Calculations on In6P4AsSb (space group P3m1) with HISS yield an average electron effective mass of 0.08 mₑ. Calculations on V4NbC4 (space group I4/m) with HSE06 hybrid DFT yield a formation energy from the elements of -0.65 eV/atom. Calculations on Ti2VNi (space group P4/mmm) with rVV10 yield a density of electronic states g(E) within roughly 0.2 eV on either side of the Fermi level of 1.182 states/eV per atom and an average electron speed at the Fermi level of 2.874 10⁵ m/s. Calculations on Hf2TaMoC4 (space group I4/mmm) with rMS-RPBEl yield a density of electronic states g(E) within roughly 0.2 eV on either side of the Fermi level of 0.298 states/eV per atom. With HISS, we obtain for MgMnPt4Au2N2 (space group I4/mmm) (on the lattice of MgMnNi4Au2N2) a theoretical energy gap of 0.00 eV. Calculations on Eu2FeH6 (space group Fm-3m) (+1% biaxial strain in the (001) plane) with HSE06 hybrid DFT yield a magnetic moment of 1.56 Bohr magnetons per atom. With r2SCAN meta-GGA, we obtain for RbTaF6 (rubidium hexafluorotantalate(V)) (space group Fm-3m) (+1% uniaxial strain along [111]) a strain energy Es of 0.023 meV atom⁻¹ and an applied uniaxial stress (σ > 0 for tension) of 0.029 GPa. Calculations on FeSi2 (space group P4/mmm) (+2% uniaxial strain along [001]) with HSE06 hybrid DFT yield a density of electronic states g(E) within roughly 0.2 eV on either side of the Fermi level of 0.296 states/eV per atom, an average electron speed at the Fermi level of 3.062 10⁵ m/s, a strain energy Es of 6.906 meV atom⁻¹ and an applied uniaxial stress (σ > 0 for tension) of 9.328 GPa. With BLYP+D3, we obtain for CaO (burnt lime) (+2% biaxial strain in the (110) plane, other dimensions held) (remark: without LO-TO splitting) a top zone-centre optical mode of 269 1/cm. In experiments on unstrained CaO (Fm-3m), the highest zone-centre phonon is 311 cm⁻¹. With HSE06 hybrid DFT, we obtain for Sr2Lu2Cu2Se3S3 (space group Cm) (-1.5% uniaxial strain along [010]) a theoretical minimum vertical band gap of 2.177 eV. With r2SCAN meta-GGA, we obtain for CsRbAg2Se2 (space group P4mm) (on the lattice of CsRbNa2Se2) (remark: doubtful) an ε∞ (isotropic average) of 5.345 and a n∞ (orientational average) of 2.312. With r2SCAN meta-GGA, we obtain for InGa2BP4 (space group R3m) a cell volume per atom of 19.4 Å³/atom.